Calculated properties

- C<sub>6</sub>H<sub>5</sub>PO<sub>3</sub> (P2<sub>1</sub>/m, no. 11), 1 GPa: HSE06+D3 calculated minimum vertical band gap 3.594 eV, directional harmonic mean hole mass ⟨1/m<sub>h</sub>*⟩⁻¹ 2.709 mₑ
- GeSb<sub>4</sub>S<sub>7</sub> (P-3m1, no. 164): EV93 calculated minimum vertical band gap 0.669 eV
- In<sub>3</sub>Ga<sub>4</sub>P<sub>5</sub>As<sub>2</sub> (R3m, no. 160), +3% equibiaxial strain in (0001): r2SCAN calculated minimum vertical band gap 0.465 eV
- Zn<sub>2</sub>Hg<sub>2</sub>MgTe<sub>5</sub> (Imm2, no. 44): r²SCANh calculated minimum vertical band gap 1.194 eV
- In<sub>2</sub>ZnGeO<sub>6</sub> (R3, no. 146), -2.4% strain along [0001], no Poisson relaxation: mBJ calculated minimum vertical band gap 3.625 eV
- Al5PAs3Sb (Imm2), on the lattice of Ga5PAs3Sb: r2SCAN calculated minimum vertical band gap 1.463 eV
- Zn<sub>2</sub>CdMgS<sub>4</sub> (R3m, no. 160): TASK calculated minimum vertical band gap 3.267 eV
- wurtzite ZnO (P63mc), +1.5% shear strain between [11-20] and [1-100]: HSE06 calculated minimum vertical band gap 2.454 eV, directional harmonic mean hole mass ⟨1/m<sub>h</sub>*⟩⁻¹ 0.722 mₑ, E<sub>strain</sub> 0.393 meV per atom, τ 0.683 GPa; vs measured: unstrained ZnO (P63mc): band gap = 3.44 eV (0 K), hole mass = 0.59 m_e (overall value)
- HfLaNO<sub>2</sub> (Imma, no. 74), 2.5 GPa: mBJ calculated minimum vertical band gap 3.057 eV; vs measured: HfLaNO2 (Pnma) at ambient pressure: band gap = 3.35 eV
- AlB<sub>5</sub>N<sub>6</sub> (P3m1, no. 156), -3.6% equibiaxial strain in (10-10): GFN1-xTB (tight binding) calculated minimum vertical band gap 1.535 eV
- Zr3TiO8 (P-43m), -2.4% biaxial strain in the (001) plane: DD-r²SCANH calculated minimum vertical band gap 5.642 eV
- C<sub>30</sub>H<sub>18</sub> (C2/c, no. 15), 4 GPa: AK13 calculated minimum vertical band gap 1.193 eV
- Sc<sub>2</sub>GeI<sub>2</sub> (R-3m, no. 166), same cell size and shape as Sc<sub>2</sub>GeAt<sub>2</sub>: HSE06+D3(BJ) calculated minimum vertical band gap 1.302 eV
- Ga8TeSe4S3 (P3m1), -1.6% biaxial strain in the (0001) plane: evGW0@r²SCAN calculated minimum vertical band gap 1.543 eV
- Sc<sub>2</sub>Sr<sub>3</sub>O<sub>6</sub> (I4/mmm, no. 139), shear strain of +4.5% between the [100] and [001] directions: HSE06 calculated minimum vertical band gap 4.048 eV
- SiH<sub>4</sub> (C2/c, no. 15): r²SCAN+D3(BJ) calculated minimum vertical band gap 6.925 eV
- PbBa<sub>2</sub>Te<sub>3</sub> (P-3m1, no. 164), +2% equibiaxial strain in (0001): HSE06 calculated minimum vertical band gap 2.145 eV, E<sub>strain</sub> 4.470 meV per atom, mean in-plane stress (negative in compression) 0.899 GPa
- C<sub>12</sub>H<sub>12</sub>N<sub>2</sub>Se<sub>2</sub> (P-1, no. 2), 3 GPa: optPBE-vdW calculated minimum vertical band gap 1.902 eV
- BiSH (P3m1, no. 156), same cell size and shape as BiSF: HSEsol calculated minimum vertical band gap 1.484 eV
- C<sub>6</sub>H<sub>4</sub>BCl<sub>3</sub>N<sub>2</sub>Se (C2/m, no. 12), 6 GPa: HSE06+D3(BJ) calculated minimum vertical band gap 2.003 eV, directional harmonic mean hole mass ⟨1/m<sub>h</sub>*⟩⁻¹ 1.249 mₑ
- C<sub>7</sub>H<sub>8</sub>Se (P2<sub>1</sub>, no. 4), 1 GPa: r²SCAN+D3(BJ) calculated minimum vertical band gap 3.218 eV
- HfSrO<sub>3</sub> (R-3c, no. 167): LDA calculated minimum vertical band gap 4.100 eV; vs measured: HfSrO3 (Pnma): band gap = 6.1 eV (film, spectroscopic ellipsometry)
- KSbCl<sub>4</sub> (C2/m, no. 12): r²SCAN+D3(BJ) calculated minimum vertical band gap 2.316 eV
- diamond cubic Si (Fd-3m): LC-ωPBE calculated minimum vertical band gap 8.000 eV, median of the energy distribution of optical transitions 9.476 eV; vs measured: smallest direct gap = 3.4 eV (300 K)
- Cd<sub>3</sub>HgS<sub>3</sub>Te (P3m1, no. 156), same cell size and shape as HgZn<sub>3</sub>S<sub>3</sub>Te: HSEsol calculated minimum vertical band gap 0.223 eV
- Zn<sub>2</sub>RaP<sub>2</sub> (P-3m1, no. 164): HSE06 calculated minimum vertical band gap 1.377 eV
- Bi<sub>3</sub>SbV<sub>4</sub>O<sub>16</sub> (P2, no. 3), +1.6% equibiaxial strain in (100), other strain components zero: HSE06 calculated minimum vertical band gap 3.121 eV
- MgZrS2 (P63/mmc): GW (G0W0 from r²SCAN) calculated minimum vertical band gap 1.507 eV
- chalcopyrite AlCuTe<sub>2</sub>: B3LYP calculated minimum vertical band gap 2.518 eV; vs measured: band gap = 2.06 eV
- PdTl<sub>2</sub>S<sub>2</sub> (Cmc2<sub>1</sub>, no. 36): r2SCAN calculated minimum vertical band gap 0.638 eV
- N3I (Cmc21), at 4 GPa: HSE06+D3 calculated minimum vertical band gap 2.579 eV, directional harmonic mean hole mass ⟨1/m<sub>h</sub>*⟩⁻¹ 3.510 mₑ
- orthorhombic NbKO<sub>3</sub>, 10 GPa: RS-DDH calculated minimum vertical band gap 4.182 eV